DFT results

CsLaW2O8 (cesium lanthanum double tungstate) [C2/c] by HSE06 → theoretical minimum vertical gap between the valence and conduction bands 5.30 eV, theoretical band gap with SOC 5.24 eV, theoretical direct band gap with SOC 5.26 eV
CaTi2O5 [Cmcm] by HSE06 → theoretical minimum vertical gap between the valence and conduction bands 4.73 eV, theoretical band gap with SOC 4.69 eV
La3Ta2N5Se2 [I4/mmm] by HSE06 → theoretical minimum vertical gap between the valence and conduction bands 0.89 eV, theoretical band gap with SOC 0.71 eV, theoretical direct band gap with SOC 0.71 eV
Ba3CeVS6 [R-3c] by HSE06 → theoretical minimum vertical gap between the valence and conduction bands 1.52 eV
C12H12Br2CdN4O6 [Fdd2] by HSE06 → theoretical minimum vertical gap between the valence and conduction bands 2.87 eV, theoretical band gap with SOC 2.83 eV
Ho2Ge2O7 (holmium pyrogermanate) [P4_12_12] by HSE06 (remark: 4f levels left out) → theoretical minimum vertical gap between the valence and conduction bands 5.77 eV
BaAg2SnSe4 [Ama2] by HSE06 → theoretical minimum vertical gap between the valence and conduction bands 1.78 eV, theoretical band gap with SOC 1.57 eV, theoretical direct band gap with SOC 1.70 eV [experimental value: BaAg2SnSe4 (I222): band gap 1.42 eV (298 K, diffuse reflectance)]
LiAcIrO5 [C2/c] by r2SCAN → theoretical minimum vertical gap between the valence and conduction bands 0.58 eV, theoretical band gap with SOC 0.25 eV
CsTlTiO3 [Cmcm] by HSE06 → theoretical minimum vertical gap between the valence and conduction bands 4.45 eV, theoretical band gap with SOC 3.97 eV, theoretical direct band gap with SOC 4.33 eV
CsPbI2Cl [P4/mmm] by HSE06 → theoretical minimum vertical gap between the valence and conduction bands 1.87 eV, theoretical band gap with SOC 0.69 eV, theoretical direct band gap with SOC 0.69 eV
NaBa2AcSe4 [P2/m] by HSE06 → theoretical minimum vertical gap between the valence and conduction bands 2.30 eV, theoretical band gap with SOC 2.17 eV, theoretical direct band gap with SOC 2.17 eV
ZrTi2Pd4Sb4 [I-42m] by HSE06 → theoretical minimum vertical gap between the valence and conduction bands 1.43 eV, theoretical band gap with SOC 0.98 eV, theoretical direct band gap with SOC 1.38 eV
BaGaB4O8(OH)·H2O [C2/c] by HSE06 → theoretical minimum vertical gap between the valence and conduction bands 7.05 eV, theoretical band gap with SOC 7.03 eV
Rb2Bi2USe6 [C2/m] by r2SCAN+rVV10 → theoretical minimum vertical gap between the valence and conduction bands 1.02 eV, theoretical band gap with SOC 0.64 eV
BaMnMoO6 [P312] by HSE06 → theoretical minimum vertical gap between the valence and conduction bands 3.43 eV
PbPtF6 [R-3m] by HSE06 → theoretical minimum vertical gap between the valence and conduction bands 4.34 eV, theoretical band gap with SOC 3.60 eV, theoretical direct band gap with SOC 3.87 eV